At the r²SCAN level, SnP₂O₆ (stannous metaphosphate) in #9 (remark: without LO-TO splitting) shows a highest phonon wavenumber at q = 0 (without LO–TO splitting) of 1252 cm^-1. According to r2SCAN+U, Co₂In₂O₇ in #141 (remark: without LO-TO splitting) has a highest phonon wavenumber at q = 0 (without LO–TO splitting) of 726 cm^-1. According to r²SCAN, Cu₂CoSiS₄ in #121 (remark: without LO-TO splitting) has a highest phonon wavenumber at q = 0 (without LO–TO splitting) of 488 cm^-1. According to r2SCAN+rVV10, MgHg3Te4 in I-42m (remark: without LO-TO splitting) has a highest phonon wavenumber at q = 0 (without LO–TO splitting) of 251 cm^-1. According to r²SCAN, Ca2Hf7O16 in R-3 (remark: without LO-TO splitting) has a highest phonon wavenumber at q = 0 (without LO–TO splitting) of 799 cm^-1. According to r²SCAN, Ir₂TiAl in #139 (remark: without LO-TO splitting) has a highest phonon wavenumber at q = 0 (without LO–TO splitting) of 344 cm^-1. At the r2SCAN+U level, Ca₃Fe₂W₂O₁₂ in #6 (remark: has imaginary modes; without LO-TO splitting) shows a highest phonon wavenumber at q = 0 (without LO–TO splitting) of 893 cm^-1. At the r2SCAN+U level, LiMn(CO₃)₂ in #2 (remark: without LO-TO splitting) shows a highest phonon wavenumber at q = 0 (without LO–TO splitting) of 1513 cm^-1. At the r²SCAN level, RbGeIO₆ in #149 (remark: without LO-TO splitting) shows a highest phonon wavenumber at q = 0 (without LO–TO splitting) of 714 cm^-1. According to r²SCAN, CrSi2-type niobium digermanide (remark: without LO-TO splitting) has a highest phonon wavenumber at q = 0 (without LO–TO splitting) of 260 cm^-1. According to r²SCAN, Ca₃ScRhO₆ in #167 (remark: without LO-TO splitting) has a highest phonon wavenumber at q = 0 (without LO–TO splitting) of 651 cm^-1. According to r2SCAN+rVV10, FeGeAsO in #129 (remark: has imaginary modes; without LO-TO splitting) has a highest phonon wavenumber at q = 0 (without LO–TO splitting) of 468 cm^-1. According to r²SCAN, PdS2O7 in P21/c (remark: without LO-TO splitting) has a highest phonon wavenumber at q = 0 (without LO–TO splitting) of 1294 cm^-1. At the r²SCAN level, PdSeO3 in Pnma (remark: without LO-TO splitting) shows a highest phonon wavenumber at q = 0 (without LO–TO splitting) of 829 cm^-1. According to r²SCAN, Y2Al3Si2 in C2/m (remark: without LO-TO splitting) has a highest phonon wavenumber at q = 0 (without LO–TO splitting) of 399 cm^-1. At the r²SCAN level, YScSi₄CN₆ in #186 (remark: has imaginary modes; without LO-TO splitting) shows a highest phonon wavenumber at q = 0 (without LO–TO splitting) of 993 cm^-1. According to r²SCAN, EuOF (europium oxide fluoride) in #166 (remark: without LO-TO splitting) has a highest phonon wavenumber at q = 0 (without LO–TO splitting) of 432 cm^-1. According to PBEsol+U, Cu₂MgMn₃O₈ in #212 (remark: without LO-TO splitting) has a highest phonon wavenumber at q = 0 (without LO–TO splitting) of 634 cm^-1. According to r2SCAN+rVV10, C₆H₁₂Li₂O₁₂S₂ in #2 (remark: without LO-TO splitting) has a highest phonon wavenumber at q = 0 (without LO–TO splitting) of 3678 cm^-1. At the r2SCAN+rVV10 level, GaAs in P42/mnm (remark: without LO-TO splitting) shows a highest phonon wavenumber at q = 0 (without LO–TO splitting) of 287 cm^-1. Measurements on GaAs (F-43m) find a highest zone-centre phonon of 268.2 cm⁻¹ (far-infrared ellipsometry). According to r²SCAN, Sc3BO6 in Cmc21 (remark: without LO-TO splitting) has a highest phonon wavenumber at q = 0 (without LO–TO splitting) of 899 cm^-1. At the r²SCAN level, cubic lanthanum gallium oxide (remark: has imaginary modes; without LO-TO splitting) shows a highest phonon wavenumber at q = 0 (without LO–TO splitting) of 655 cm^-1. At the r2SCAN+rVV10 level, Ba2ScAlS5 in Cmc21 (remark: without LO-TO splitting) shows a highest phonon wavenumber at q = 0 (without LO–TO splitting) of 505 cm^-1. According to r²SCAN, fingerite (Cu₁₁V₆O₂₆) (remark: without LO-TO splitting) has a highest phonon wavenumber at q = 0 (without LO–TO splitting) of 949 cm^-1.